Simulation summary

1. AsCrO6Sn (No. 102): HSE06 (remark: without scattering by spins) lattice thermal conductivity κ_a at 300 K (Boltzmann transport, HSE06 hybrid functional) 27.69 W/(m K), κ_L along b at 300 K (BTE, HSE06) 27.69 W/(m K), lattice thermal cond. κ_latt ∥ c (T = 300 K, HSE06, Boltzmann eq.) 33.07 W/(m K), mean lattice contribution to the thermal conductivity at 300 K with all elements monoisotopic (Boltzmann equation, HSE06) 30.52 W/(m K), highest principal lattice thermal conductivity at 300 K from the Peierls–Boltzmann equation with the HSE06 hybrid functional 33.07 W/(m K)
2. F6GaV (No. 148): HSE06 (remark: without scattering by spins) lattice thermal conductivity κ_a at 300 K (Boltzmann transport, HSE06 hybrid functional) 6.76 W/(m K), κ_L along b at 300 K (BTE, HSE06) 6.76 W/(m K), lattice thermal cond. κ_latt ∥ c (T = 300 K, HSE06, Boltzmann eq.) 9.10 W/(m K), mean lattice contribution to the thermal conductivity at 300 K with all elements monoisotopic (Boltzmann equation, HSE06) 7.55 W/(m K), highest principal lattice thermal conductivity at 300 K from the Peierls–Boltzmann equation with the HSE06 hybrid functional 9.10 W/(m K)
3. defect chalcopyrite Ga2Te4Zn: HSE06 lattice thermal conductivity κ_a at 300 K (Boltzmann transport, HSE06 hybrid functional) 4.88 W/(m K), κ_L along b at 300 K (BTE, HSE06) 4.88 W/(m K), lattice thermal cond. κ_latt ∥ c (T = 300 K, HSE06, Boltzmann eq.) 5.97 W/(m K), thermal-conductivity-weighted median phonon mean free path at 300 K from HSE06 BTE calculations 95.1 nm, mean lattice contribution to the thermal conductivity at 300 K with all elements monoisotopic (Boltzmann equation, HSE06) 5.36 W/(m K), four-phonon scattering fraction for heat-carrying phonons at 300 K (BTE, HSE06) 8.9 %
4. MgTe3Zn2 (No. 9): HSE06 lattice thermal conductivity κ_a at 300 K (Boltzmann transport, HSE06 hybrid functional) 12.50 W/(m K), κ_L along b at 300 K (BTE, HSE06) 11.80 W/(m K), lattice thermal cond. κ_latt ∥ c (T = 300 K, HSE06, Boltzmann eq.) 12.36 W/(m K), thermal-conductivity-weighted median phonon mean free path at 300 K from HSE06 BTE calculations 399.6 nm, mean lattice contribution to the thermal conductivity at 300 K with all elements monoisotopic (Boltzmann equation, HSE06) 12.45 W/(m K), four-phonon scattering fraction for heat-carrying phonons at 300 K (BTE, HSE06) 19.3 %
5. Ge2Te3 (No. 162): HSE06+D3 (remark: without scattering by electrons) lattice thermal conductivity κ_a at 300 K (Boltzmann transport, HSE06 hybrid functional) 2.13 W/(m K), κ_L along b at 300 K (BTE, HSE06) 2.13 W/(m K), lattice thermal cond. κ_latt ∥ c (T = 300 K, HSE06, Boltzmann eq.) 1.55 W/(m K), highest principal lattice thermal conductivity at 300 K from the Peierls–Boltzmann equation with the HSE06 hybrid functional 2.13 W/(m K), mean lattice contribution to the thermal conductivity at 300 K with all elements monoisotopic (Boltzmann equation, HSE06) 1.96 W/(m K)
6. wurtz-stannite Cu2MgS4Si: HSE06 lattice thermal conductivity κ_a at 300 K (Boltzmann transport, HSE06 hybrid functional) 4.70 W/(m K), κ_L along b at 300 K (BTE, HSE06) 3.70 W/(m K), lattice thermal cond. κ_latt ∥ c (T = 300 K, HSE06, Boltzmann eq.) 4.47 W/(m K), thermal-conductivity-weighted median phonon mean free path at 300 K from HSE06 BTE calculations 123.1 nm, mean lattice contribution to the thermal conductivity at 300 K with all elements monoisotopic (Boltzmann equation, HSE06) 4.31 W/(m K), four-phonon scattering fraction for heat-carrying phonons at 300 K (BTE, HSE06) 13.2 %
7. Mg5S4Se (No. 139): HSE06 lattice thermal conductivity κ_a at 300 K (Boltzmann transport, HSE06 hybrid functional) 7.81 W/(m K), κ_L along b at 300 K (BTE, HSE06) 7.81 W/(m K), lattice thermal cond. κ_latt ∥ c (T = 300 K, HSE06, Boltzmann eq.) 5.33 W/(m K), thermal-conductivity-weighted median phonon mean free path at 300 K from HSE06 BTE calculations 33.3 nm, mean lattice contribution to the thermal conductivity at 300 K with all elements monoisotopic (Boltzmann equation, HSE06) 7.12 W/(m K), four-phonon scattering fraction for heat-carrying phonons at 300 K (BTE, HSE06) 13.8 %
8. Cu2Ga2Se3S (C2): HSE06 lattice thermal conductivity κ_a at 300 K (Boltzmann transport, HSE06 hybrid functional) 6.51 W/(m K), κ_L along b at 300 K (BTE, HSE06) 5.96 W/(m K), lattice thermal cond. κ_latt ∥ c (T = 300 K, HSE06, Boltzmann eq.) 5.80 W/(m K), thermal-conductivity-weighted median phonon mean free path at 300 K from HSE06 BTE calculations 147.0 nm, mean lattice contribution to the thermal conductivity at 300 K with all elements monoisotopic (Boltzmann equation, HSE06) 6.16 W/(m K), four-phonon scattering fraction for heat-carrying phonons at 300 K (BTE, HSE06) 11.6 %
9. Li2O5Ti2 (No. 37): HSE06 lattice thermal conductivity κ_a at 300 K (Boltzmann transport, HSE06 hybrid functional) 5.87 W/(m K), κ_L along b at 300 K (BTE, HSE06) 4.59 W/(m K), lattice thermal cond. κ_latt ∥ c (T = 300 K, HSE06, Boltzmann eq.) 6.45 W/(m K), thermal-conductivity-weighted median phonon mean free path at 300 K from HSE06 BTE calculations 37.6 nm, mean lattice contribution to the thermal conductivity at 300 K with all elements monoisotopic (Boltzmann equation, HSE06) 5.66 W/(m K), four-phonon scattering fraction for heat-carrying phonons at 300 K (BTE, HSE06) 17.0 %
10. AlAsSZn (No. 160): HSE06 lattice thermal conductivity κ_a at 300 K (Boltzmann transport, HSE06 hybrid functional) 17.93 W/(m K), κ_L along b at 300 K (BTE, HSE06) 17.93 W/(m K), lattice thermal cond. κ_latt ∥ c (T = 300 K, HSE06, Boltzmann eq.) 17.84 W/(m K), thermal-conductivity-weighted median phonon mean free path at 300 K from HSE06 BTE calculations 187.9 nm, mean lattice contribution to the thermal conductivity at 300 K with all elements monoisotopic (Boltzmann equation, HSE06) 18.45 W/(m K), four-phonon scattering fraction for heat-carrying phonons at 300 K (BTE, HSE06) 11.2 %
11. Ni3Sb4Zr3 (No. 220): HSE06 lattice thermal conductivity κ_a at 300 K (Boltzmann transport, HSE06 hybrid functional) 4.46 W/(m K), κ_L along b at 300 K (BTE, HSE06) 4.46 W/(m K), lattice thermal cond. κ_latt ∥ c (T = 300 K, HSE06, Boltzmann eq.) 4.46 W/(m K), thermal-conductivity-weighted median phonon mean free path at 300 K from HSE06 BTE calculations 28.5 nm, mean lattice contribution to the thermal conductivity at 300 K with all elements monoisotopic (Boltzmann equation, HSE06) 4.80 W/(m K), four-phonon scattering fraction for heat-carrying phonons at 300 K (BTE, HSE06) 4.4 %; vs expt.: thermal conductivity 4.588 W/(m K) (300 K)
12. Zn2TeO5 (C2/c): HSE06 lattice thermal conductivity κ_a at 300 K (Boltzmann transport, HSE06 hybrid functional) 3.19 W/(m K), κ_L along b at 300 K (BTE, HSE06) 2.43 W/(m K), lattice thermal cond. κ_latt ∥ c (T = 300 K, HSE06, Boltzmann eq.) 4.14 W/(m K), thermal-conductivity-weighted median phonon mean free path at 300 K from HSE06 BTE calculations 11.4 nm, mean lattice contribution to the thermal conductivity at 300 K with all elements monoisotopic (Boltzmann equation, HSE06) 3.31 W/(m K), four-phonon scattering fraction for heat-carrying phonons at 300 K (BTE, HSE06) 17.5 %
13. CaMgGeO4 (Pnma): HSE06 lattice thermal conductivity κ_a at 300 K (Boltzmann transport, HSE06 hybrid functional) 4.53 W/(m K), κ_L along b at 300 K (BTE, HSE06) 6.52 W/(m K), lattice thermal cond. κ_latt ∥ c (T = 300 K, HSE06, Boltzmann eq.) 6.98 W/(m K), thermal-conductivity-weighted median phonon mean free path at 300 K from HSE06 BTE calculations 37.3 nm, mean lattice contribution to the thermal conductivity at 300 K with all elements monoisotopic (Boltzmann equation, HSE06) 6.10 W/(m K), four-phonon scattering fraction for heat-carrying phonons at 300 K (BTE, HSE06) 3.4 %
14. As4BeSn2Zn (No. 121): HSE06 lattice thermal conductivity κ_a at 300 K (Boltzmann transport, HSE06 hybrid functional) 22.47 W/(m K), κ_L along b at 300 K (BTE, HSE06) 22.47 W/(m K), lattice thermal cond. κ_latt ∥ c (T = 300 K, HSE06, Boltzmann eq.) 18.19 W/(m K), thermal-conductivity-weighted median phonon mean free path at 300 K from HSE06 BTE calculations 214.7 nm, mean lattice contribution to the thermal conductivity at 300 K with all elements monoisotopic (Boltzmann equation, HSE06) 22.20 W/(m K), four-phonon scattering fraction for heat-carrying phonons at 300 K (BTE, HSE06) 9.2 %
15. orthorhombic Ca2Si (Pnma): HSE06 lattice thermal conductivity κ_a at 300 K (Boltzmann transport, HSE06 hybrid functional) 2.26 W/(m K), κ_L along b at 300 K (BTE, HSE06) 2.51 W/(m K), lattice thermal cond. κ_latt ∥ c (T = 300 K, HSE06, Boltzmann eq.) 2.49 W/(m K), thermal-conductivity-weighted median phonon mean free path at 300 K from HSE06 BTE calculations 12.3 nm, mean lattice contribution to the thermal conductivity at 300 K with all elements monoisotopic (Boltzmann equation, HSE06) 2.44 W/(m K), four-phonon contribution to the total scattering rate of heat-carrying phonons at 300 K (HSE06) 6.9 %
16. AcN (No. 186): HSE06 lattice thermal conductivity κ_a at 300 K (Boltzmann transport, HSE06 hybrid functional) 31.67 W/(m K), κ_L along b at 300 K (BTE, HSE06) 31.67 W/(m K), lattice thermal cond. κ_latt ∥ c (T = 300 K, HSE06, Boltzmann eq.) 40.79 W/(m K), thermal-conductivity-weighted median phonon mean free path at 300 K from HSE06 BTE calculations 82.1 nm, mean lattice contribution to the thermal conductivity at 300 K with all elements monoisotopic (Boltzmann equation, HSE06) 34.74 W/(m K), four-phonon scattering fraction for heat-carrying phonons at 300 K (BTE, HSE06) 5.7 %